W2MoCo2Ni7 (space group C2/m), -4.5% biaxial strain in the (010) plane, other dimensions held
functional: GGA-PBEsol
density of states within about 0.4 eV of the Fermi energy: 0.931 states/eV per atom
E(ε) − E(0): 100.5 meV atom⁻¹
mean biaxial stress (tension positive): -34.76 GPa

Fe2Cu3Ge (space group P6_3/mmc)
functional: GGA-PBEsol
density of states within about 0.4 eV of the Fermi energy: 0.621 states/eV per atom
electron spin polarization in an energy window around EF: -47.49 %
largest on-site spin moment: 2.571 Bohr magnetons

TiAl2 (space group I4_1/amd), +2% biaxial strain in the (001) plane
functional: vdW-DF2
density of states within about 0.4 eV of the Fermi energy: 0.473 states/eV per atom

Sn6Ge5Si (space group P3m1)
functional: rSCAN
density of states within about 0.4 eV of the Fermi energy: 0.154 states/eV per atom

Sn2Si5C4Ge3 (space group R3m)
functional: TM
density of states within about 0.4 eV of the Fermi energy: 0.188 states/eV per atom

Cr10FeCo (space group I4/mmm)
functional: r²SCAN
remark: doubtful
density of states within about 0.4 eV of the Fermi energy: 0.587 states/eV per atom
electron spin polarization in an energy window around EF: 66.81 %
largest on-site spin moment: 2.055 Bohr magnetons

Sr3Pd3Ga2Sn (space group Ima2)
functional: HSE06
density of states within about 0.4 eV of the Fermi energy: 0.396 states/eV per atom

Ca3Mn2CoRu3As6 (space group F222)
functional: GGA-PBEsol
density of states within about 0.4 eV of the Fermi energy: 0.592 states/eV per atom
electron spin polarization in an energy window around EF: -26.04 %
largest on-site spin moment: 1.967 Bohr magnetons

WFeRu6 (space group P4/mmm)
functional: GGA-PBEsol
remark: not the ground state
density of states within about 0.4 eV of the Fermi energy: 1.124 states/eV per atom
isotropic shear modulus μ (Hill approximation): 159.7 GPa
aggregate Young's modulus Y (VRH): 409.4 GPa
highest phonon frequency at q = 0 for the cell used in the calculation: 222.8 cm⁻¹
largest on-site spin moment: 1.760 Bohr magnetons
Poisson's ratio (Voigt–Reuss–Hill average): 0.282

Cu2CdSnS3Se (space group Cm), Cm order with 50% unlike pairs
functional: r²SCAN-L
density of states within about 0.4 eV of the Fermi energy: 0.278 states/eV per atom

In2Sn3S3Te3 (space group R3m), on the lattice of In2Ge3S3Te3
functional: rVV10
density of states within about 0.4 eV of the Fermi energy: 0.338 states/eV per atom

Lu (space group P6_3/mmc)
functional: GGA-PBEsol
density of states within about 0.4 eV of the Fermi energy: 1.468 states/eV per atom

Hf2MnPt9 (space group P4/mmm), spins alternating (100) planes
functional: r²SCAN
density of states within about 0.4 eV of the Fermi energy: 0.523 states/eV per atom
largest on-site spin moment: 4.181 Bohr magnetons

NiPd8In5 (space group Amm2), on the lattice of NiAg8In5
functional: r²SCAN+rVV10
density of states within about 0.4 eV of the Fermi energy: 0.560 states/eV per atom

PbSi5Ge6 (space group P3m1), at 1.5 GPa
functional: LDA
density of states within about 0.4 eV of the Fermi energy: 0.166 states/eV per atom

Lu2V2O7 (space group Fd-3m), on the lattice of Lu2Zr2O7
functional: GGA-PBEsol
density of states within about 0.4 eV of the Fermi energy: 0.505 states/eV per atom
electron spin polarization in an energy window around EF: 99.08 %
largest on-site spin moment: 1.046 Bohr magnetons
experiment: unstrained Lu2V2O7 (Fd-3m): ordered moment 0.97 μB (powder, for V, 5 K, SQUID saturation moment per V)

MnAl2 (space group P4/mmm)
functional: HSE06
density of states within about 0.4 eV of the Fermi energy: 0.314 states/eV per atom
electron spin polarization in an energy window around EF: -21.79 %
largest on-site spin moment: 3.104 Bohr magnetons

YInIr2O7 (space group Imma)
functional: GGA-PBEsol
density of states within about 0.4 eV of the Fermi energy: 0.449 states/eV per atom
isotropic shear modulus μ (Hill approximation): 94.70 GPa
aggregate Young's modulus Y (VRH): 247.2 GPa
Poisson's ratio (Voigt–Reuss–Hill average): 0.305
longitudinal wave velocity of the polycrystalline aggregate: 6.073 km/s
aggregate shear-wave velocity VS: 3.215 km/s

Sc6IrCo5 (space group Cmmm), +4.5% uniaxial strain along [001], other dimensions held
functional: HSE12s
density of states within about 0.4 eV of the Fermi energy: 0.430 states/eV per atom
electron spin polarization in an energy window around EF: -14.28 %
largest on-site spin moment: 1.638 Bohr magnetons

NbB (space group Pnma)
functional: HISS
density of states within about 0.4 eV of the Fermi energy: 0.168 states/eV per atom

TiIrSi (space group Pnma), at 15 GPa
functional: rSCAN
density of states within about 0.4 eV of the Fermi energy: 0.569 states/eV per atom

Sc2Fe9Ga (space group P4/mmm)
functional: HSE06
density of states within about 0.4 eV of the Fermi energy: 0.441 states/eV per atom
electron spin polarization in an energy window around EF: -43.94 %
largest on-site spin moment: 2.865 Bohr magnetons

Y3Rh2ZnAu2 (space group Ama2), +3% shear strain between [100] and [001]
functional: GGA-PBEsol
density of states within about 0.4 eV of the Fermi energy: 0.604 states/eV per atom
E(ε) − E(0): 2.580 meV atom⁻¹
shear stress: 1.385 GPa

ZrB12 (space group Fm-3m), -1.2% biaxial strain in the (111) plane
functional: r²SCAN
density of states within about 0.4 eV of the Fermi energy: 0.094 states/eV per atom
E(ε) − E(0): 4.654 meV atom⁻¹
mean biaxial stress (tension positive): -8.197 GPa

MoCrSb4 (space group Cm), +1.2% biaxial strain in the (001) plane
functional: GGA-PBEsol
density of states within about 0.4 eV of the Fermi energy: 0.541 states/eV per atom
largest on-site spin moment: 1.985 Bohr magnetons
E(ε) − E(0): 3.139 meV atom⁻¹
mean biaxial stress (tension positive): 1.964 GPa

MgSn3C4N8 (space group R-3m), on the lattice of MgZn3C4N8
functional: GGA-PBEsol
density of states within about 0.4 eV of the Fermi energy: 0.084 states/eV per atom
c11: 101.7 GPa
c12: 165.7 GPa
c13: 223.0 GPa
c33: 449.7 GPa
c44: -15.17 GPa

Mg4NiPtS8 (space group C2/m), +1.6% uniaxial strain along [100]
functional: LDA
remark: doubtful: the average over energy may be far from the value at the Fermi level itself, and can even change the other way
density of states within about 0.4 eV of the Fermi energy: 0.377 states/eV per atom

ZnFe2O4 (space group Imma)
functional: GGA-PBEsol
density of states within about 0.4 eV of the Fermi energy: 0.223 states/eV per atom
electron spin polarization in an energy window around EF: 11.04 %
isotropic shear modulus μ (Hill approximation): 59.61 GPa
aggregate Young's modulus Y (VRH): 160.7 GPa
largest on-site spin moment: 3.481 Bohr magnetons
Poisson's ratio (Voigt–Reuss–Hill average): 0.348
experiment: ZnFe2O4 (Fd-3m): shear modulus 62.5 GPa (single crystal, Hill average of ultrasonic elastic constants of Watanabe et al.); ZnFe2O4 (spinel, Fd-3m): ordered moment 4 μB (for Fe, extrapolated to 0 K)

Li2Sn3PbTe6 (space group C2/m)
functional: TASK
density of states within about 0.4 eV of the Fermi energy: 0.348 states/eV per atom

FeAl5 (space group P-62m), no spin
functional: LDA
density of states within about 0.4 eV of the Fermi energy: 0.495 states/eV per atom
ΔE relative to the FM-initialized calculation: 0.00 meV per Fe atom

ZrIr2SiGe (space group I4mm)
functional: vdW-DF-C09
density of states within about 0.4 eV of the Fermi energy: 0.367 states/eV per atom

Na2VS2F (space group C2/m)
functional: LDA
density of states within about 0.4 eV of the Fermi energy: 0.465 states/eV per atom
largest on-site spin moment: 1.038 Bohr magnetons